Compound & Space group & System & Theory & Remark & Computed smallest direct gap [eV] & experimental value \\
\hline
Na$_{2}$CdGe$_{2}$S$_{6}$ & Cc & - & r2SCAN-L & - & 2.53 & - \\
tetragonal TlSe & I4/mcm & - & MS2 & - & 0.73 & smallest direct gap 0.99 eV (in the basal plane, polarised optical measurement) \\
1T-ZrS$_{2}$ & - & geometry from r2SCAN plus rVV10 nonlocal correlation & an optimally tuned hybrid with spin-orbit coupling & - & 2.53 & - \\
matlockite-type SrClF & - & - & rev-vdW-DF2 & - & 5.84 & - \\
RbSb & P212121 & on the r2SCAN+rVV10 structure & DD-r2SCANH with spin-orbit coupling & - & 1.40 & band gap 0.88 eV \\
SrGeO$_{3}$ & Pm-3m & - & HSEsol & - & 3.10 & smallest direct gap 3.5 eV (cubic perovskite) \\
La$_{10}$OSe$_{14}$ & I4$_{1}$/acd & - & vdW-DF3-opt2 & - & 1.52 & - \\
CaI$_{2}$ & P-3m1 & - & HSE06, corrected for spin-orbit coupling & - & 5.04 & - \\
monoclinic Mn1 O4 W1 & P2/c & geometry optimized at the r²SCAN+U level & B3LYP & - & 3.63 & - \\
Tl$_{4}$PbTe$_{3}$ & I4/mcm & - & B3LYP & - & 1.11 & band gap 0.19 eV (tetragonal, single crystal, ellipsometry / UV-vis diffuse reflectance) \\
K$_{3}$NaSn$_{3}$Se$_{8}$ & P4/nbm & - & MS2 & - & 1.87 & - \\
KNb3O8 & Cmcm & on the r2SCAN structure & CAM-B3LYP & - & 7.39 & - \\
monoclinic WO$_{3}$ & P2$_{1}$/c & based on the r2SCAN crystal structure & G0W0 from r2SCAN, plus r2SCAN's shift by spin-orbit coupling & - & 3.05 & smallest direct gap 3.5 eV (direct optical gap, photoelectrochemical) \\
Bi$_{6}$Cu$_{3}$S$_{10}$I & Pnma & - & PBE0 & - & 2.06 & - \\
beta-K$_{2}$CrO$_{4}$ & - & - & B3LYP & - & 4.85 & - \\
LiYF4 & I41/a & on the r2SCAN structure & DD-RSH-CAM with spin-orbit coupling & - & 14.20 & band gap 10.5 eV \\
Rb$_{2}$Zn$_{3}$(SeO$_{3}$)$_{4}$ & P2$_{1}$/c & based on the r2SCAN crystal structure & r2SCANh & - & 5.44 & - \\
wolframite-type MgWO$_{4}$ & P2/c & based on the r2SCAN crystal structure & PBEsol-1/2 & - & 5.05 & optical gap 4.17 eV (at an unstated temperature, by ultraviolet–visible spectroscopy, on a sample made by solid-state reaction) \\
BaZnOS & Cmcm & - & PBE0 & - & 4.35 & - \\
LaOBr & P4/nmm & based on the r2SCAN crystal structure & LC-ωPBE & - & 10.45 & band gap 5.35 eV (powder, diffuse reflectance) \\
Ag$_{6}$Mo$_{10}$O$_{33}$ & P-1 & - & PBE0 & it relaxed far from the starting structure & 4.34 & - \\
Rb$_{4}$Ge(P$_{2}$S$_{6}$)$_{2}$ & C2/c & geometry from r2SCAN plus rVV10 nonlocal correlation & CAM-B3LYP & - & 6.01 & - \\
Nowotny–Juza LiZnP & - & - & HSE06 & - & 2.51 & - \\
La4FeSb2Se10 & Pbcm & - & revPBE+D3 & D3 may have made this false & 0.16 & - \\